Calculated properties

[PBE+D3(BJ)] NbW3SSe7 [P3m1], -1% uniaxial strain along [1-100]: volume = 19.7 Å3/atom
[SevenNet-0 (machine-learned potential)] LuYAl2O6 [P4/mmm], at 6 GPa: volume = 9.8 Å3/atom
[LDA] AlBAsSb [R3m]: volume = 18.8 Å3/atom
[MACE-MPA-0 (machine-learned potential)] Na2MgPb [P63/mmc]: volume = 29.0 Å3/atom [measured: volume = 28.75 Å³/atom (293 K, diffraction)]
[MACE-MPA-0 (machine-learned potential)] Zn6SSe4Te [P3m1]: volume = 24.1 Å3/atom
[MACE-MPA-0 (machine-learned potential)] TaSbO5 [I4mm], at 5 GPa: volume = 18.2 Å3/atom
[PBE] RuCoSi4 [R-3m]: volume = 14.0 Å3/atom
[rVV10] VSnAs2Cl2 [P2/m]: volume = 22.8 Å3/atom
[EAM (force field)] CoCu3 [Cmmm]: volume = 11.6 Å3/atom
[EAM (force field)] 4H hexagonal silver, +2.4% biaxial strain in the (0001) plane: volume = 17.5 Å3/atom [measured: unstrained Ag (P63/mmc): volume = 18.04 Å³/atom (diffraction)]
[PBE+U] EuNdRh2Zn2 [Pnma]: volume = 20.6 Å3/atom
[PET-OMat-S (machine-learned potential)] Li2TaAsO6 [R3], -1.2% biaxial strain in the (0001) plane: volume = 9.7 Å3/atom
[PBE+D3(BJ)] AlB3N2P2 [P3m1]: volume = 10.6 Å3/atom
[PBEsol] GeSc2Se2Te2 [R-3m]: volume = 27.6 Å3/atom
[vdW-DF-C09] wurtzite beryllium telluride: volume = 22.4 Å3/atom
[SevenNet-l3i5 (machine-learned potential)] MnPtS2 [P-3m1] (remark: not the ground state): volume = 17.5 Å3/atom
[PBE] AgHgO [P4/mmm]: volume = 18.8 Å3/atom
[PBE] rock-salt LaSb [Fm-3m], at 0.5 GPa: volume = 34.8 Å3/atom [measured: LaSb (Fm-3m) at ambient pressure: volume = 34.17 Å³/atom (diffraction)]
[PBE] rhodium: volume = 14.1 Å3/atom [measured: volume = 13.75 Å³/atom (diffraction)]
[PBEsol] Sn4ZrGe5 [R3m]: volume = 28.6 Å3/atom
[PET-MAD-S 1.6 (machine-learned potential)] Au2In6Sn [P-3m1], P3m1 order with 33% unlike pairs: volume = 25.7 Å3/atom
[PBE] ordered NiGe0.5Si0.5 [Pmn21], +3% uniaxial strain along [100]: volume = 13.0 Å3/atom
[PBE] CoTaSi2 [Pnma]: volume = 13.7 Å3/atom
[r2SCAN+D3(BJ)-ATM] K3TaO8 [I-42m]: volume = 14.8 Å3/atom
[EAM (force field)] CuAl3 [P4/mmm]: volume = 15.5 Å3/atom
[PBEsol] BaSrPdO3 [Imm2], at 12 GPa: volume = 14.6 Å3/atom
[GFN1-xTB (tight binding)] tungsten trisulfide [P4/nmm], at 2 GPa (remark: doubtful: it relaxed to a cell whose proportions differ from the given one's by over 8%): volume = 25.7 Å3/atom
[optB88-vdW] MnZnTe2 [P-3m1] (remark: not the ground state): volume = 24.8 Å3/atom
[PBE] Pt2Si [P63/mmc]: volume = 15.2 Å3/atom [measured: Pt2Si (I4/mmm): volume = 15.49 Å³/atom (diffraction)]
[SevenNet-0 (machine-learned potential)] KLiWCl6 [F-43m]: volume = 26.9 Å3/atom
[PET-MAD-S 1.6 (machine-learned potential)] SnCdSeTe [P4/mmm]: volume = 27.7 Å3/atom
[PBE] technetium dioxide [P42/mnm]: volume = 10.9 Å3/atom